First-principles data

Within LDA, MnSe₂ (manganese diselenide) (#166) is found to have a net moment of 0.92 μB per atom. When MnSe2 (P-3m1) is measured, the saturation moment per atom is 1.3 μB (monolayer, film, approximate, MBE-grown on GaSe-seeded GaAs).

Within r2SCAN, MnNaSi₂O₆ (#15) (ferromagnetic (001) planes stacked antiferromagnetically) is found to have a net moment of 0.00 μB per atom.

Within HSE06, CoRb₂CsO₄ (#119) is found to have a net moment of 0.50 μB per atom.

Within PBEsol+SOC, GaPt₂Fe (#139) is found to have a net moment of 0.82 μB per atom.

Within rVV10, ordered Hf₀.₅Ti₀.₅Zr₂In₂ (#83) (remark: doubtful: the run may have ended in a false, metastable or unconverged electronic or spin state) is found to have a net moment of 0.00 μB per atom.

NiPt₄Fe₅ (#47) ((001) biaxial strain, ε = +2.4%) was studied in PBEsol, where its net moment equals 1.63 μB per atom.

ZrCr2Ge2 (I4/mmm) (at 7.5 GPa) was studied in r2SCAN+rVV10, where its net moment equals 0.00 μB per atom.

MnBa₂P₂O₈ (#12) (+1.6% equibiaxial strain in (001), other strain components zero) was studied in HISS, where its net moment equals 0.38 μB per atom.

Within HSE06, NbCrSr₂O₆ (#12) (ferromagnetic (010) planes stacked antiferromagnetically) is found to have a net moment of 0.00 μB per atom.

Within rVV10, TiBrI2 (Ama2) (+2% uniaxial strain along [010]) (remark: doubtful: the k-mesh, or the interpolation on it, may be too coarse) is found to have a net moment of 0.04 μB per atom.

Within PBEsol, Mn₂Ni₃Co (#156) is found to have a net moment of 0.52 μB per atom.

Within PBEsol+SOC, AlFe₂B₂ (#65) (applied [100]–[001] shear of +5.4%) is found to have a net moment of 0.47 μB per atom. Experiment gives unstrained AlFe2B2 (Cmmm) a saturation moment per atom of 0.48 μB (2 K, saturation magnetisation).

Ni₂Pt₄PdMnFe₄ (#99) was studied in r2SCAN, where its net moment equals 1.66 μB per atom.

KNdSe2 (R-3m) was studied in r2SCAN (remark: not the ground state; doubtful: the cell isn't fully relaxed), where its net moment equals 0.75 μB per atom.

Pt₅Ti₃ (#10) was studied in PBEsol, where its net moment equals 0.00 μB per atom.

Within r2SCAN-L, Ni₆CoW (#123) is found to have a net moment of 0.37 μB per atom.